Compound & Symmetry & Case & measured & Theory & Remark & Result \\
\hline
AlBAs2 & - & sheet & - & PBEsol+SOC & - & valence band maximum below the vacuum level 5.15 eV \\
rocksalt LuN & - & - & volume 13.53 Å³/atom (diffraction) & PET-OMat-S (machine-learned potential) & - & atomic volume 13.4 Å³/atom \\
CSi$_{3}$ & P$\bar{4}$m2 & - & - & MS2 & - & density of states at the Fermi level 0.060 states/eV per atom \\
CuGaSiO4 & Cc & -1% biaxial strain in the (001) plane & - & SevenNet-l3i5 (machine-learned potential) & doubtful: it relaxed to a cell whose proportions differ from the given one's by over 8% & atomic volume 11.6 Å³/atom \\
orthorhombic Co$_{2}$Si & - & FM state & Co2Si (Pnma): formation enthalpy -27.6 kcal/mol (298 K, listed as formation energy) & DFT (LDA) & doubtful: it includes the strain energy of another functional's geometry & formation energy from the elements -0.45 eV atom⁻¹ \\
BaFe$_{2}$S$_{4}$ & I4/m & - & - & AM05 & - & atomic volume 19.6 Å³/atom \\
IrAg & R$\bar{3}$m & - & - & DFT (LDA) & - & net magnetic moment μ 0.00 Bohr magnetons per atom \\
ZrNiSi$_{2}$ & Pmn2$_{1}$ & -3% uniaxial strain parallel to [001] & - & DFT-PBE & - & cell parameter a 3.902 angstrom; b 5.777 angstrom; lattice parameter c 5.071 angstrom; crystallographic density D$_{x}$ 5.987 g/cm³; mean nearest-neighbor separation 2.465 angstrom; shortest bond length from Ni to its first coordination sphere 2.389 angstrom \\
ordered In$_{0.75}$Ga$_{0.25}$Se & P3m1 & (0001)-plane biaxial strain: -2% & - & PET-OMat-S+D3(BJ) (machine-learned potential) & - & atomic volume 27.4 Å³/atom \\
GeBiSbSe$_{4}$ & I$\bar{4}$m2 & - & - & MACE-MPA-0 (machine-learned potential) & - & minimum optical phonon frequency ω$_{min}$ at the Γ point (imaginary modes negative) -112.3 cm^-1 \\
Ba$_{2}$MgBr$_{6}$ & P$\bar{3}$m1 & - & - & PET-OMAD-S (machine-learned potential) & - & atomic volume 32.9 Å³/atom \\
c-Hf$_{3}$N$_{4}$ & - & - & band gap 1.8 eV (at an unstated temperature, by x-ray absorption and emission) & DFT-PBEsol & - & calculated E$_{g}$^dir 1.022 eV \\